Computed values

SnPtO4 in C2/m was studied in OFR2 (remark: doubtful: it includes the strain energy of another functional's geometry), where its formation enthalpy equals -1.1 eV atom⁻¹.
Within LDA, a sheet of ordered CrTeBr0.5I0.5 in Pmm2 (1-layer-thick film) (remark: doubtful: it includes the strain energy of another functional's geometry) is found to have a formation enthalpy of -0.3 eV atom⁻¹.
Sc5Sb4Se in I4/m was studied in PBEsol, where its formation enthalpy equals -1.1 eV atom⁻¹.
Within LAK, NbV3O10 in Pm (remark: doubtful: it includes the strain energy of another functional's geometry) is found to have a formation enthalpy of -2.6 eV atom⁻¹.
Within PET-OMat-S (machine-learned potential), Ru2TaNbC3 in P-1 is found to have a formation enthalpy of -0.1 eV atom⁻¹.
Ga6AlN7 in R3m was studied in optB86b-vdW (remark: doubtful: it includes the strain energy of another functional's geometry), where its formation enthalpy equals -0.8 eV atom⁻¹.
Within HSE06, Rb2PdP2 in Cmcm (remark: doubtful: it includes the strain energy of another functional's geometry) is found to have a formation enthalpy of -0.6 eV atom⁻¹.
Within LDA, β-sodium disulfide in P63/mmc is found to have a formation enthalpy of -1.0 eV atom⁻¹. In experiments on it, the formation enthalpy is -1.03 eV/atom (powder, 298.15 K, experimental value quoted from the National Bureau of Standards tables).
W3RuIr2 in P4/mmm was studied in vdW-DF-C09 (remark: doubtful: it includes the strain energy of another functional's geometry), where its formation enthalpy equals -0.2 eV atom⁻¹.
NbMo2Se6 in Cm was studied in r2SCAN+D3(BJ)-ATM, where its formation enthalpy equals -0.8 eV atom⁻¹.
Au3Ga2Al in Pmmn was studied in HSE06 (remark: doubtful: it includes the strain energy of another functional's geometry), where its formation enthalpy equals -0.3 eV atom⁻¹.
Within MACE-MPA-0 (machine-learned potential), CsRbNa2SeS in Imm2 is found to have a formation enthalpy of -1.1 eV atom⁻¹.
Within r2SCAN+rVV10, CsAcS2 in R3m is found to have a formation enthalpy of -2.2 eV atom⁻¹.
Within rev-vdW-DF2, Po6Bi5AsSe3 in Cm is found to have a formation enthalpy of -0.2 eV atom⁻¹.
MgLaRhSi2 in I-4m2 was studied in PET-OMat-S (machine-learned potential), where its formation enthalpy equals -0.7 eV atom⁻¹.
Within PET-OMat-S (machine-learned potential), Mg2Hf2ZnCd3 in Fmmm is found to have a formation enthalpy of 0.0 eV atom⁻¹.